Formation energy, by material and method

### FeAl2O4 spinel
| source | value | notes |
|---|---|---|
| experiment | -470 kcal/mol, or -2.91 eV/atom | formation enthalpy, 298 K |
| experiment | -1975 kJ/mol, or -2.924 eV/atom | formation enthalpy, cubic |
| experiment | -1966.5 kJ/mol, or -2.9116 eV/atom | formation enthalpy |
| experiment | -472.18 kcal/mol, or -2.9251 eV/atom | formation enthalpy, 298 K |
| BLYP | -2.567 eV/atom | calculated |
| DFT (LDA) | -2.67 eV/atom | calculated |
| DFT-PBEsol | -2.442 eV/atom | calculated |
| BEEF-vdW, with its ensemble's spread | -2.436 eV/atom | calculated |
| DFT-HSE06 | -2.726 eV/atom | calculated |
| PBE0 | -2.731 eV/atom | calculated |
| DFT-r2SCAN | -2.724 eV/atom | calculated |
| DFT-PBE | -2.37 eV/atom | calculated |

### PI3 (P63)
| source | value | notes |
|---|---|---|
| experiment | -10.9 kcal/mol, or -0.118 eV/atom | formation enthalpy, hexagonal, 298 K |
| experiment | -45.61 kJ/mol, or -0.11817 eV/atom | formation enthalpy, 298 K |
| experiment | -45.2 kJ/mol, or -0.117 eV/atom | formation enthalpy, 298 K |
| experiment | -46 kJ/mol, or -0.119 eV/atom | formation enthalpy, 298 K, relative to white phosphorus |
| r2SCAN+D4 | -0.06 eV/atom | calculated |
| HSE06+D3 | -0.03 eV/atom | calculated |
| r2SCAN+rVV10 | -0.054 eV/atom | calculated |
| DFT-r2SCAN | -0.078 eV/atom | calculated |
| rev-vdW-DF2 | -0.374 eV/atom | calculated |
| SevenNet-l3i5+D3(BJ) (machine-learned potential) | -0.357 eV/atom | calculated |
| r2SCAN+D3(BJ) | -0.333 eV/atom | calculated |
| optB86b-vdW | -0.028 eV/atom | calculated |

### Ca2MgSi2O7 (P-421m)
| source | value | notes |
|---|---|---|
| experiment | -3865.6 kJ/mol, or -3.3387 eV/atom | formation enthalpy, akermanite, 298 K, calorimetry |
| experiment | -3866 kJ/mol, or -3.339 eV/atom | formation enthalpy, molten-borate solution calorimetry |
| DFT (LDA) | -3.428 eV/atom | calculated |
| DFT-PBE | -2.957 eV/atom | calculated |
| DFT-r2SCAN | -3.221 eV/atom | calculated |
| DFT-HSE06 | -3.075 eV/atom | calculated |
| PBE0 | -3.088 eV/atom | calculated |
| rVV10 | -3.127 eV/atom | calculated |
| RPBE | -2.806 eV/atom | calculated |
| DFT-PBEsol | -3.061 eV/atom | calculated |

### MgSeO3·6H2O (R3)
| source | value | notes |
|---|---|---|
| experiment | -2707.2 kJ/mol for MgSeO3(H2O)6, or -1.2199 eV/atom | formation enthalpy, single crystal, 298.15 K, solution calorimetry |
| experiment | -2704.4 kJ/mol for MgSeO3(H2O)6, or -1.2187 eV/atom | formation enthalpy, 298 K |
| r2SCAN+rVV10 | -1.248 eV/atom | calculated |

### B2 CsCl
| source | value | notes |
|---|---|---|
| experiment | -443 kJ/mol, or -2.3 eV/atom | formation enthalpy, 298 K |
| r2SCAN+D4 | -2.29 eV/atom | calculated |
| DFT-PBE | -1.963 eV/atom | calculated |
| HSEsol | -2.102 eV/atom | calculated |
| r2SCANh | -2.258 eV/atom | calculated |
| vdW-DF3-opt2 | -2.18 eV/atom | calculated |
| PBE0 | -2.076 eV/atom | calculated |
| DFT-PBEsol | -2.007 eV/atom | calculated |
| DFT (LDA) | -2.184 eV/atom | calculated |

### CdI2 (P-3m1)
| source | value | notes |
|---|---|---|
| experiment | -204 kJ/mol, or -0.705 eV/atom | formation enthalpy, CdI2 type |
| experiment | -48 kcal/mol, or -0.694 eV/atom | formation enthalpy, CdI2 type, 298 K |
| DFT-PBE | -0.593 eV/atom | calculated |

### hexagonal LaBr3
| source | value | notes |
|---|---|---|
| experiment | -907.09 kJ/mol, or -2.3503 eV/atom | formation enthalpy, 298 K |
| experiment | -208 kcal/mol, or -2.25 eV/atom | formation enthalpy, 298 K |
| BLYP | -2.062 eV/atom | calculated |
| optB86b-vdW | -2.072 eV/atom | calculated |
| DFT (LDA) | -2.05 eV/atom | calculated |
| DFT-PBE | -2.021 eV/atom | calculated |
| PBE0 | -2.268 eV/atom | calculated |
| DFT-PBEsol | -2.205 eV/atom | calculated |
| DFT-HSE06 | -2.247 eV/atom | calculated |
| r2SCAN+D4 | -2.309 eV/atom | calculated |

### Ba2Si (Pnma)
| source | value | notes |
|---|---|---|
| experiment | -107 kJ/mol, or -0.371 eV/atom | formation enthalpy, powder, Knudsen effusion vapour pressures |
| r2SCAN+rVV10 | -0.472 eV/atom | calculated |
| PET-OMAD-S (machine-learned potential) | -0.35 eV/atom | calculated |
| DFT-PBEsol | -0.372 eV/atom | calculated |
| DFT-HSE06 | -0.383 eV/atom | calculated |
| DFT-PBE | -0.338 eV/atom | calculated |
| DFT-r2SCAN | -0.449 eV/atom | calculated |

### LuI3 (R-3)
| source | value | notes |
|---|---|---|
| experiment | -548 kJ/mol, or -1.42 eV/atom | formation enthalpy, 298 K |
| r2SCAN+rVV10 | -1.539 eV/atom | calculated |
| HSE06+D3 | -1.526 eV/atom | calculated |
| DFT-PBE | -1.366 eV/atom | calculated |
| r2SCAN+D4 | -1.558 eV/atom | calculated |

### Rb2WCl6 (Fm-3m)
| source | value | notes |
|---|---|---|
| experiment | -1430 kJ/mol, or -1.647 eV/atom | formation enthalpy, 298 K, combustion calorimetry |
| experiment | -1429 kJ/mol, or -1.646 eV/atom | formation enthalpy, single crystal, 298 K |
| PET-OMat-S (machine-learned potential) | -1.571 eV/atom | calculated |
| DFT-PBEsol | -1.475 eV/atom | calculated |
| PW91 | -1.414 eV/atom | calculated |
| DFT-PBE | -1.389 eV/atom | calculated |
| SevenNet-l3i5 (machine-learned potential) | -1.431 eV/atom | calculated |

### nitronium nitrate (N2O5)
| source | value | notes |
|---|---|---|
| experiment | -43.1 kJ/mol, or -0.0638 eV per atom | formation enthalpy, at 298 K |
| experiment | -42 kJ/mol, or -0.0622 eV/atom | formation enthalpy, solid, 298 K |
| r2SCAN+D4 | -0.15 eV/atom | calculated |
| r2SCAN+rVV10 | -0.177 eV/atom | calculated |

### K2C2O4·H2O (C2/c)
| source | value | notes |
|---|---|---|
| experiment | -1646 kJ/mol for K2C2H2O5, or -1.551 eV/atom | formation enthalpy, powder, 298.15 K, solution calorimetry |
| r2SCAN+rVV10 | -1.546 eV/atom | calculated |
| DFT-r2SCAN | -1.513 eV/atom | calculated |